Simulation summary

formula & space group & system & theory & volume [A^3/atom] & expt. \\
\hline
Mg7Zr3As4Se6 & R-3m & - & r2SCAN+rVV10 & 20 & - \\
Pb2MgCdO6 & R3 & - & DFT-r2SCAN & 13 & - \\
BaPH & P21/m & - & r2SCAN+rVV10 & 25 & - \\
CsTiF4 & P4/mmm & - & r2SCAN+U & 18 & CsTiF4 (P4/nmm): volume = 16.91 Å³/atom (diffraction) \\
FeGeP & Pmn21 & - & DFT-r2SCAN & 14 & - \\
SrCa2MoO6 & R3 & - & DFT-r2SCAN & 14 & - \\
LiVCrH6 & F-43m & - & DFT-r2SCAN & 6 & - \\
CaBe2Se3 & Cmc21 & - & r2SCAN+rVV10 & 21 & - \\
MgSnO3 & P-31c & - & DFT-r2SCAN & 12 & - \\
ZrRh7 & Fm-3m & - & DFT-r2SCAN & 14 & - \\
Li3TlP2 & I-42d & - & DFT-r2SCAN & 19 & - \\
S3O4Cl6 & C2 & - & r2SCAN+D4 & 27 & - \\
AgCoBr3 & R3c & - & r2SCAN+U+rVV10 & 24 & - \\
CuPtO2 & Pmna & - & DFT-r2SCAN & 12 & - \\
Ca3CdCr8O16 & Pm & - & r2SCAN+U & 10 & - \\
BeCrCl4 & P42/mcm & - & r2SCAN+rVV10 & 25 & - \\
CdGeN2 & R-3m & - & HSEsol & 11 & - \\
ZrH & P4/nmm & - & DFT-PBEsol & 13 & ZrH (P42/mmc): volume = 13.01 Å³/atom (diffraction) \\
BaGdThAs3 & P3m1 & - & r2SCAN+rVV10 & 29 & - \\
K3Lu3Pt2S10 & Cm & - & r2SCAN+rVV10 & 25 & - \\
Fe2UO6 & P21 & - & DFT-r2SCAN & 12 & - \\
double perovskite Cs2NaFeCl6 & Fm-3m & - & r2SCAN+U+rVV10 & 27 & volume = 27.64 Å³/atom (300 K, diffraction) \\
rock-salt MnTe & - & - & r2SCAN+rVV10 & 24 & volume = 26.73 Å³/atom (diffraction) \\
Au2InGa3 & Pn-3m & - & DFT-r2SCAN & 20 & - \\
Bi2InSe4Cl & C2/m & - & r2SCAN+rVV10 & 26 & - \\
RbSc2HTe2 & P4/mmm & - & r2SCAN+rVV10 & 27 & - \\
LuHfOs2 & Fm-3m & ISPIN = 1 & DFT-r2SCAN & 18 & - \\
hexagonal NiTe & - & - & DFT-PBE & 19 & volume = 18.45 Å³/atom (diffraction) \\
NaPF6 & R-3 & - & DFT-r2SCAN & 11 & NaPF6 (Fm-3m): volume = 13.79 Å³/atom (diffraction) \\
vacancy-ordered double perovskite Cs2PtI6 & - & - & DFT-r2SCAN & 43 & volume = 38.59 Å³/atom (diffraction) \\
brucite-type Fe(OH)2 & - & - & r2SCAN+rVV10 & 8 & Fe(OH)2 (Cmcm): volume = 7.45 Å³/atom (diffraction) \\
Na2AgPb & Cmcm & - & DFT-r2SCAN & 26 & - \\